Computed values

Formula & Space group & System & Method & V/N [A^3/atom] & measured \\
\hline
O3-CoLiO2 & - & (11-20) plane strained biaxially by -0.5% & PET-MAD-S 1.6 (machine-learned potential) & 7.9 & unstrained CoLiO2 (R-3m): volume 8.04 Å³/atom (298 K, diffraction) \\
Hf2Rh & I4/mcm & - & PBEsol & 18.8 & - \\
ordered HgS0.5Te0.5 & P4/mmm, no. 123 & - & PBE & 25.5 & - \\
potassium tin bromide (K2SnBr6) & P4/mnc, no. 128 & - & PET-MAD-S 1.6 (machine-learned potential) & 33.0 & - \\
fcc Ir & Fm-3m & - & r2SCAN & 14.3 & volume 14.15 Å³/atom (diffraction) \\
InTaAs2Cl2 & Pm & -0.8% biaxial strain in the (001) plane & optB88-vdW & 26.5 & - \\
Li-Cu-Bi compound Li2CuBi & Fm-3m, no. 225 & - & PET-MAD-S 1.6 (machine-learned potential) & 16.8 & - \\
SnSi2Ge3 & I-4m2, no. 119 & - & PET-OMat-S (machine-learned potential) & 24.4 & - \\
Ti-Mn-Ir compound Ti2MnIr & P4/mmm, no. 123 & - & LDA & 13.2 & - \\
β-Hg3K2Ge2S8 & - & - & PET-OMat-S (machine-learned potential) & 28.0 & volume 25.76 Å³/atom (293 K, diffraction) \\
half-Heusler ScPdSb & F-43m & - & SevenNet-l3i5+D3(BJ) (machine-learned potential) & 20.8 & - \\
MnFe & P4/nmm & +0.75% biaxial strain in the (001) plane & PBEsol & 10.9 & - \\
Cr2SiO4 & Fddd, no. 70 & +3% [001] uniaxial strain & PBE & 11.4 & unstrained Cr2SiO4 (Fddd): volume 10.89 Å³/atom (diffraction) \\
Li-Pb-Ga compound Li2PbGa & P4/mmm, no. 123 & - & PET-OMAD-S (machine-learned potential) & 18.5 & - \\
Cs2Zn3ZrF12 & R-3m & +1.2% biaxial strain in the (0001) plane & PBE & 18.2 & - \\
magnesium mercury oxide (Mg2HgO3) & Immm, no. 71 & - & SevenNet-l3i5 (machine-learned potential) & 11.7 & - \\
wurtzite CdS & P63mc, no. 186 & - & PBE & 26.1 & volume 25.12 Å³/atom (diffraction) \\
titanium chromium aluminum carbide (TiCrAlC) & P-3m1, no. 164 & (0001) plane strained biaxially by +2% & WC & 12.6 & - \\
ordered Sn0.25Ge0.375Si0.375 & Pm, no. 6 & (001) plane strained biaxially by -2.4% & r2SCAN & 23.7 & - \\
hexagonal-diamond Ge & P63/mmc & +1.6% uniaxial strain along [11-20] & r2SCAN & 23.1 & unstrained Ge (Fd-3m): volume 22.64 Å³/atom (298 K, diffraction) \\
rock-salt YP & - & - & LDA & 21.5 & volume 22.69 Å³/atom (diffraction) \\
B2NP & R3m, no. 160 & - & r2SCAN & 8.8 & - \\
strontium tin oxide (SrSnO3) & P4/mbm, no. 127 & (001) plane strained biaxially by -1.5% & rigid-ion Morse (force field) & 13.1 & unstrained SrSnO3 (Pnma): volume 13.07 Å³/atom (diffraction) \\
Sn2Ge5Pb & P3m1, no. 156 & - & GFN1-xTB (tight binding) & 28.1 & - \\